Computed values

With MACE-MPA-0 (machine-learned potential), we obtain for a 2D slab of CdI2 (+1% in-plane biaxial strain) a minimum optical phonon frequency ω_min at the Γ point (imaginary modes negative) of 43.42 cm⁻¹.

With WC, we obtain for NRu3Zn in Pm-3m a N(E) within ~0.2 eV of EF of 0.950 states/eV per atom.

With DFT (PBE), we obtain for ordered Si0.5Ge0.5 in P1 a lattice parameter along the a axis of 5.810 Å, a length of lattice vector b of 5.943 Å, a lattice constant c of 5.944 Å, a ρ of 4.211 g/cm³, a mean nearest-neighbour (NN) spacing of 2.410 Å and a shortest Ge–neighbor distance in the first coordination shell of 2.426 Å.

Calculations on In2PAs in Cm with PET-MAD-S 1.6 (machine-learned potential) yield a cell volume per atom of 27 Å3/atom.

Calculations on W2Mo2STe7 in Pm (+1% uniaxial strain along [100]) with rev-vdW-DF2 yield a harmonic mean of the directional hole effective masses of 2.056 m0, a strain energy Es of 0.910 meV atom⁻¹ and a stress along the uniaxial loading direction (positive for tension) of 1.233 GPa.

Calculations on NiPd in R-3m with DFT (PBEsol) yield a N(E) within ~0.2 eV of EF of 1.675 states/eV per atom, an average Fermi velocity of 2.799 10⁵ m/s, a degree of spin polarisation around EF of -77.71 % and a maximum local spin moment of 0.849 μB.

Calculations on Bi2RuFeO6 in R3 (-3.6% biaxial strain in the (0001) plane) with MACE-MPA-0 (machine-learned potential) yield a cell volume per atom of 13 Å3/atom.

With DFT (r2SCAN), we obtain for In2TeS in Pmn21 a calculated band gap Eg of 1.4 eV.

With PBE+U, we obtain for Rb3RuF6 in I4/mmm a cell volume per atom of 20 Å3/atom.

Calculations on Ag2CdGeS4 in Pmn21 with DFT (PBEsol) yield a cell volume per atom of 22 Å3/atom.

Calculations on half-Heusler AuMgSn with DFT (PBE) yield a N(E) within ~0.2 eV of EF of 0.352 states/eV per atom, an average Fermi velocity of 9.700 10⁵ m/s, a direction-averaged Drude plasma frequency of 6.365 eV and an orientation-averaged ρλ product of 12.65 10⁻¹⁶ Ω m².

With rev-vdW-DF2, we obtain for C5Ge3Sn3Ta5 in P3m1 a cell volume per atom of 18 Å3/atom.

With DFT (PBEsol), we obtain for Ge3NiPd5 in Amm2 ([010] axis strained uniaxially by +3.6%) a cell volume per atom of 14 Å3/atom.

With PBE+D3(BJ), we obtain for Br3Cs2I3Sn in Fmm2 ((001) plane strained biaxially by +0.75%) a calculated band gap Eg of 0.6 eV. As measured, unstrained Br3Cs2I3Sn (cubic, Fm-3m) has a band gap of 1.43 eV.

Calculations on AlInN3Y in C2/m with vdW-DF2 yield a formation enthalpy of -0.9 eV per atom.

Calculations on a 2D slab of GeSe (+2.4% uniaxial strain along the shortest lattice vector, other dimensions fixed) with SevenNet-0 (machine-learned potential) yield a strain energy Es of 2.546 meV atom⁻¹ and a uniaxial membrane stress (negative in compression) of 0.795 N/m.

With MACE-MPA-0 (machine-learned potential), we obtain for Pd2Co3 in R-3m a Hill shear modulus of 87.99 GPa, an E_Hill of 227.2 GPa, a single-crystal elastic constant C11 of 310.1 GPa, a single-crystal elastic constant C12 of 126.7 GPa, a single-crystal elastic constant C13 of 98.04 GPa and a single-crystal elastic constant C33 of 365.1 GPa.

With PET-OMAD-S (machine-learned potential), we obtain for CuPt-ordered In0.5Ga0.5Sb a bulk modulus B0 of 44 GPa.

Calculations on GeLi2S4Sr in I-42m ((001) plane strained biaxially by -0.8%) with DFT (LDA) yield a minimum optical phonon frequency ω_min at the Γ point (imaginary modes negative) of 106.3 cm⁻¹, a mean electronic dielectric constant ε∞ of 5.342 and a n∞ (orientational average) of 2.311.

Calculations on VWCN in R3m (-2% uniaxial strain along [0001]) with LAK yield a N(E) within ~0.2 eV of EF of 0.428 states/eV per atom and an average Fermi velocity of 4.568 10⁵ m/s.

With r2SCAN+D3(BJ), we obtain for Li6S4Zn in P6_3mc a harmonic mean of the directional hole effective masses of 0.734 m0.

With GFN1-xTB (tight binding), we obtain for ordered Si0.5Ge0.25Sn0.25 in P3m1 a cell volume per atom of 25 Å3/atom.

With DFT (r2SCAN), we obtain for Au2Ge2LiNa in Imm2 ((100) plane strained biaxially by +1.6%) a N(E) within ~0.2 eV of EF of 0.254 states/eV per atom, a strain energy Es of 1.673 meV atom⁻¹ and a mean in-plane stress (negative in compression) of 0.947 GPa.

Calculations on BiClCuSb in P3m1 (pressure: 2 GPa) with PBE+D3(BJ) yield a relative volume variation of -5.929 %.

Calculations on NbO6Pb2Sc in Amm2 ([100] axis strained uniaxially by +1%) with PET-OMAD-S+D3(BJ) (machine-learned potential) yield a cell volume per atom of 13 Å3/atom.

Calculations on C2ScTa in Fd-3m with DFT (r2SCAN) (remark: doubtful: it includes the strain energy of another functional's geometry) yield a formation enthalpy of -0.9 eV per atom.

Calculations on B2 NiSi in Pm-3m with DFT (PBEsol) yield a bulk modulus B0 of 193 GPa. In the lab, NiSi (Pnma) shows a bulk modulus of 165 GPa (powder, 300 K, synchrotron X-ray diffraction in a diamond anvil cell).

With DFT (r2SCAN), we obtain for I3NiRb in P6_3/mmc a cell volume per atom of 37 Å3/atom.

With r2SCAN+SOC, we obtain for GaTh in Cmcm (lattice fixed to that of ThAl) a N(E) within ~0.2 eV of EF of 0.900 states/eV per atom and an average Fermi velocity of 3.546 10⁵ m/s.

Calculations on Ba2FN in P-3m1 ((0001) plane strained biaxially by +4.5%) with HSE06@PBE yield a calculated band gap Eg of 2.2 eV.

With MACE-MPA-0 (machine-learned potential), we obtain for Hf2Pd in I4/mmm a cell volume per atom of 19 Å3/atom. When Hf2Pd (I4/mmm) is measured, the volume is 19.48 Å³/atom (diffraction).

With DFT (PBE), we obtain for a 2D slab of MoReS2Se2 (+0.5% in-plane biaxial strain) a N(E) within ~0.2 eV of EF of 0.533 states/eV per atom, a strain energy Es of 0.349 meV atom⁻¹ and an average in-plane stress (tensile positive) of 0.480 N/m.